Calculated properties

We ran PBE on rhombohedral SrAl2HfO6 (space group R32, #155) and found that its electron band mass is 0.63 m₀.

We ran PBE on Mn3NiP2 (space group Pmc21) and found that its E_f is -0.5 eV atom⁻¹.

When rhombohedral Cd2BiTaO6 (space group R-3, #148) (-2% biaxial strain in the (0001) plane) is calculated with LAK, the electron band mass is 0.48 m₀.

When Sr2HfTiO6 (space group Amm2) (-0.75% biaxial strain in the (001) plane) is calculated with r2SCAN, the strain energy E_s is 1.752 meV/atom and the mean biaxial stress (tension positive) is -2.660 GPa.

We ran PBEsol on body-centered cubic nickel and found that its density of states N(E) averaged over approximately E_F ± 0.2 eV is 1.674 states/eV per atom, its ⟨v_F⟩ is 2.650 10⁵ m/s, its spin polarisation in the vicinity of the Fermi level is -62.63 % and its maximum local spin moment is 0.552 Bohr magnetons. Experimentally, Ni (fcc, Fm-3m) has an ordered moment of 0.6 μB (for Ni, 0 K, neutron diffraction).

We ran LDA on orthorhombic Sn2PbSi5 (space group Cmm2, #35) (+2% biaxial strain in the (001) plane, other dimensions held) and found that its density of states N(E) averaged over approximately E_F ± 0.2 eV is 0.055 states/eV per atom.

When c-hafnium dioxide is calculated with GW (G0W0 from PBE), the calculated electronic band gap is 5.2 eV. Experiment gives HfO2 (monoclinic, P21/c) a band gap of 5.8 eV.

When cubic PbZrO3 (space group Pm-3m) (at 8 GPa) is calculated with PBEsol, the calculated direct band gap is 2.325 eV.

When hexagonal Na2SrSnO4 (space group P-6m2, #187) (+0.8% uniaxial strain along [0001]) is calculated with GLLB-SC, the electron band mass is 0.65 m₀.

When δ-AuSn (+1.5% shear strain between [0001] and [11-20]) is calculated with PET-OMat-S (machine-learned potential) (remark: without LO-TO splitting), the top zone-centre optical mode is 153 cm-1.

We ran GFN1-xTB (tight binding) on δ-titanium mononitride and found that its bulk modulus B_0 is 235 GPa. Measurements on it find a bulk modulus of 282 GPa (powder, radial X-ray diffraction in a diamond-anvil cell at 54.7 degrees).

We ran r2SCAN on tetragonal Fe2Si5 (space group P4/mmm, #123) (+3% biaxial strain in the (001) plane) and found that its density of states N(E) averaged over approximately E_F ± 0.4 eV is 0.417 states/eV per atom.

When monoclinic Sr2MnSeO6 (space group C2/m, #12) is calculated with PBE+U, the maximum local spin moment is 4.500 Bohr magnetons.

When 3R-molybdenum(IV) sulfide (space group R3m, #160) is calculated with LDA, the V/N is 17 Å³/atom. Measurements on MoS2 (R3m) find a volume of 17.68 Å³/atom (diffraction).

When rhombohedral Ru2CoNi2Si10 (space group R3m, #160) is calculated with PBEsol, the E_f is -0.4 eV atom⁻¹.

We ran LDA on orthorhombic LiPt4Au2Cd (space group Pmmm, #47) (+2.4% biaxial strain in the (001) plane) and found that its unit-cell parameter a is 2.840 angstrom, its unit cell dimension b is 5.642 angstrom, its c lattice constant is 7.751 angstrom, its density is 17.29 g/cm^3, its average nearest-neighbor distance is 2.756 angstrom and its smallest first-neighbour distance of platinum is 2.730 angstrom.